First-principles data

MACE-MPA-0+D3(BJ) (machine-learned potential) run on tetragonal BiOBr [P4/nmm], +0.75% uniaxial strain along [100] (remark: without LO-TO splitting) finished: highest phonon wavenumber at q = 0 (without LO–TO splitting) = 470 cm⁻¹
DFT-PBEsol run on BiInGa2O6 [P-3m1, trigonal] (remark: without LO-TO splitting) finished: highest phonon wavenumber at q = 0 (without LO–TO splitting) = 651 cm⁻¹
DFT-PBE run on WMo2 [Fmmm, orthorhombic], (001) biaxial strain, ε = -1.5% (remark: without LO-TO splitting) finished: highest phonon wavenumber at q = 0 (without LO–TO splitting) = 233 cm⁻¹
MACE-MPA-0 (machine-learned potential) run on PbZnSSe [P3m1, trigonal] (remark: without LO-TO splitting) finished: highest phonon wavenumber at q = 0 (without LO–TO splitting) = 224 cm⁻¹
PBE+D3(BJ) run on HfSSe [C2/m, monoclinic], sheared by +0.75% between the [010] and [001] axes (remark: without LO-TO splitting) finished: highest phonon wavenumber at q = 0 (without LO–TO splitting) = 309 cm⁻¹
MACE-MPA-0 (machine-learned potential) run on YInGa2O6 [R3] (remark: without LO-TO splitting) finished: highest phonon wavenumber at q = 0 (without LO–TO splitting) = 613 cm⁻¹
SevenNet-l3i5 (machine-learned potential) run on HgZnS2 [P3m1], +1.5% uniaxial strain along [11-20] (remark: without LO-TO splitting) finished: highest phonon wavenumber at q = 0 (without LO–TO splitting) = 308 cm⁻¹
PET-OMAD-S (machine-learned potential) run on NaBi2 [Fd-3m, cubic] (remark: without LO-TO splitting) finished: highest phonon wavenumber at q = 0 (without LO–TO splitting) = 116 cm⁻¹
PET-OMat-S+D3(BJ) (machine-learned potential) run on In2GaSb3 [Cmc21, orthorhombic] (remark: without LO-TO splitting) finished: highest phonon wavenumber at q = 0 (without LO–TO splitting) = 208 cm⁻¹
r²SCAN+D3(BJ) run on ScHO2 [Cmc21, orthorhombic], under 6 GPa pressure (remark: without LO-TO splitting) finished: highest phonon wavenumber at q = 0 (without LO–TO splitting) = 2949 cm⁻¹
r²SCAN+SOC run on titanium disulfide, sheet, lattice fixed to that of TiSe2 (remark: without LO-TO splitting) finished: highest phonon wavenumber at q = 0 (without LO–TO splitting) = 355 cm⁻¹
MACE-MPA-0 (machine-learned potential) run on rock salt yttrium bismuthide [Fm-3m, cubic] (remark: without LO-TO splitting) finished: highest phonon wavenumber at q = 0 (without LO–TO splitting) = 127 cm⁻¹
SCC-DFTB (tight binding) run on hcp silver, (0001) biaxial strain, ε = -3% (remark: without LO-TO splitting) finished: highest phonon wavenumber at q = 0 (without LO–TO splitting) = 112 cm⁻¹
PET-OMat-S (machine-learned potential) run on B2 nickel monoaluminide, (111) biaxial strain, ε = +1.6% (remark: without LO-TO splitting) finished: highest phonon wavenumber at q = 0 (without LO–TO splitting) = 301 cm⁻¹
SevenNet-0 (machine-learned potential) run on KNaWCl6 [F-43m, cubic] (remark: without LO-TO splitting) finished: highest phonon wavenumber at q = 0 (without LO–TO splitting) = 324 cm⁻¹
PET-OMat-S (machine-learned potential) run on PbSiCSn [P3m1, trigonal] (remark: without LO-TO splitting) finished: highest phonon wavenumber at q = 0 (without LO–TO splitting) = 759 cm⁻¹
GFN1-xTB (tight binding) run on zinc blende SiGe (remark: without LO-TO splitting) finished: highest phonon wavenumber at q = 0 (without LO–TO splitting) = 332 cm⁻¹; vs experiment: Si0.5Ge0.5 (diamond-type random alloy, Fd-3m): highest zone-centre phonon 490 cm⁻¹ (film, 300 K, Raman scattering)
SevenNet-l3i5 (machine-learned potential) run on Ag2PdSnO4 [I-4m2, tetragonal] (remark: without LO-TO splitting) finished: highest phonon wavenumber at q = 0 (without LO–TO splitting) = 524 cm⁻¹
PET-OMat-S+D3(BJ) (machine-learned potential) run on Cd5S3SeTe [Imm2, orthorhombic] (remark: without LO-TO splitting) finished: highest phonon wavenumber at q = 0 (without LO–TO splitting) = 270 cm⁻¹
PET-OMat-S+D3(BJ) (machine-learned potential) run on hexagonal lanthana [P-3m1, trigonal], (0001) biaxial strain, ε = +1.5% (remark: without LO-TO splitting) finished: highest phonon wavenumber at q = 0 (without LO–TO splitting) = 434 cm⁻¹; vs experiment: unstrained La2O3 (P-3m1): highest zone-centre phonon 408 cm⁻¹ (single crystal, Raman spectroscopy)
DFT-PBEsol run on lanthanum dialuminide [P6/mmm, hexagonal] (remark: without LO-TO splitting) finished: highest phonon wavenumber at q = 0 (without LO–TO splitting) = 334 cm⁻¹
DFT-PBE run on BaCdBiF [P4/nmm] (remark: without LO-TO splitting) finished: highest phonon wavenumber at q = 0 (without LO–TO splitting) = 197 cm⁻¹
DFT-r2SCAN run on TiAgAl2 [P4/mmm, tetragonal] (remark: without LO-TO splitting) finished: highest phonon wavenumber at q = 0 (without LO–TO splitting) = 342 cm⁻¹
PET-MAD-S 1.6 (machine-learned potential) run on hexagonal silver(I) oxide, (0001) biaxial strain, ε = +3% (remark: without LO-TO splitting) finished: highest phonon wavenumber at q = 0 (without LO–TO splitting) = 309 cm⁻¹; vs experiment: unstrained Ag2O (Pn-3m): highest zone-centre phonon 540 cm⁻¹ (powder, 300 K, far-infrared absorption)